Simulation summary

hexagonal iron germanide (space group P6/mmm)
functional: DFT (r2SCAN)
remark: without LO-TO splitting
ω_max(Γ): 300 cm-1
lab value: FeGe (cubic B20, P213): highest zone-centre phonon 290 cm⁻¹ (single crystal, far-infrared reflectivity)

KNaTiWN4 (space group I-4)
functional: DFT (r2SCAN)
conduction-band effective mass: 1.08 m0

SnSi6C (space group Pm)
functional: HISS
remark: doubtful: the cell isn't fully relaxed
mean atomic volume: 18.3 A^3/atom

Cu2ZnSiS4 (space group Pc), -2% uniaxial strain along [100]
functional: hybrid DFT (HSE06)
calculated bandgap energy: 3.13 eV
lab value: unstrained Cu2ZnSiS4 (α, orthorhombic): band gap 3.04 eV

MgZr2Al (space group P4/mmm)
functional: DFT (r2SCAN)
bulk elastic modulus: 81 GPa

PbSi6C2Ge5 (space group R3m)
functional: DFT (r2SCAN)
calculated bandgap energy: 0.00 eV

orthorhombic calcium metagermanate perovskite, under biaxial strain of -1.5% in the (100) plane
functional: r²SCAN+D3(BJ)
mean atomic volume: 10.1 A^3/atom
lab value: unstrained CaGeO3 (Pnma): volume 10.32 Å³/atom (diffraction)

Hf3MoZr2C2N4 (space group Amm2)
functional: PET-OMat-S (machine-learned potential)
formation energy per atom: -1.31 eV/atom

WSO2 (space group Cmmm)
functional: DFT (r2SCAN)
mean atomic volume: 18.3 A^3/atom

Sc3GaAl3Ge2 (space group P-62m)
functional: DFT (r2SCAN)
mean atomic volume: 17.8 A^3/atom

Pd3AlGa2O6 (space group C2/m)
functional: MS-B86bl
average DOS within approximately ±0.4 eV of the Fermi level: 0.139 states/eV per atom

rock-salt tin monophosphide
functional: DFT-PBEsol
average DOS within approximately ±0.2 eV of the Fermi level: 0.312 states/eV per atom
average Fermi velocity: 14.22 10⁵ m/s

KLi2P (space group Fm-3m)
functional: PET-OMat-S+D3(BJ) (machine-learned potential)
bulk elastic modulus: 37 GPa

Cs2HgSe (space group Fm-3m)
functional: DFT-PBEsol
calculated minimum direct band gap: 1.861 eV

AlPOSe3 (space group P1)
functional: hybrid DFT (HSE06)
calculated bandgap energy: 2.98 eV

Sn7C (space group Pm), shear strain of +1.8% between the [001] and [010] directions
functional: DFT-PBEsol
remark: without LO-TO splitting
ω_max(Γ): 523 cm-1

TiPdP (space group P-62m)
functional: DFT-PBEsol
remark: without LO-TO splitting
ω_max(Γ): 383 cm-1

cadmium zirconate (space group Pnma)
functional: r²SCAN+D3(BJ)-ATM
remark: without LO-TO splitting
ω_max(Γ): 758 cm-1

BaTe (space group Pm-3m)
functional: vdW-DF3-opt2
remark: without LO-TO splitting
ω_max(Γ): 74 cm-1

CdZn2SSe2 (space group Cm), +3% uniaxial strain along [100], other dimensions held
functional: DFT-PBEsol
remark: doubtful
direction-averaged optical dielectric constant: 7.302
static refractive index n(0) averaged over directions: 2.702

calcium hafnate (space group R3c)
functional: MACE-MPA-0 (machine-learned potential)
mean atomic volume: 13.3 A^3/atom

Ti3BC3 (space group P4/mmm)
functional: DFT-PBEsol
wavenumber of the lowest-lying optical phonon at the Brillouin zone centre (negative if imaginary): 190.5 cm-1
basal-plane resistivity due to electron-phonon scattering at 300 K: 29.46 μΩ·cm
c-axis resistivity due to electron-phonon scattering at 300 K: 76.22 μΩ·cm
electron-phonon coupling parameter: 0.679
electronic mean free path ℓ at 300 K: 5.767 nm

cristobalite-type aluminium phosphate (space group I-4), under uniaxial strain of +1.5% in the [100] direction
functional: DFT (r2SCAN)
calculated bandgap energy: 6.42 eV
lab value: unstrained AlPO4 (phase not stated): optical gap 8.1 eV

KH2I (space group Pmmn)
functional: SevenNet-l3i5+D3(BJ) (machine-learned potential)
remark: doubtful: it relaxed to a cell whose proportions differ from the given one's by over 8%
formation energy per atom: -0.83 eV/atom

Bi2ScAlO6 (space group R3)
functional: DFT (LDA)
mean atomic volume: 11.9 A^3/atom

YCo3B2 (space group P6/mmm)
functional: hybrid DFT (HSE06)
mean atomic volume: 10.5 A^3/atom
lab value: volume 11.18 Å³/atom (diffraction)

Sc2PN (space group P4/mmm)
functional: optB88-vdW
mean atomic volume: 15.2 A^3/atom

AlSiCN (space group P3m1)
functional: hybrid DFT (HSE06)
calculated minimum direct band gap: 5.431 eV

HfTi2C (space group Cmmm)
functional: DFT-PBEsol
formation energy per atom: -0.47 eV/atom

Nb3TiC4 (space group Cmmm)
functional: optB86b-vdW
mean atomic volume: 11.0 A^3/atom

beta-silicon nitride
functional: DFT (r2SCAN)
static εr: 7.7
lab value: static permittivity 7.9 (β, ceramic, 298 K)

TiAgZnSn (space group P4mm)
functional: DFT-PBEsol
average DOS within approximately ±0.2 eV of the Fermi level: 0.555 states/eV per atom
average Fermi velocity: 3.324 10⁵ m/s
C11: 151.7 GPa
C12: 71.35 GPa
C13: 80.87 GPa
C33: 129.1 GPa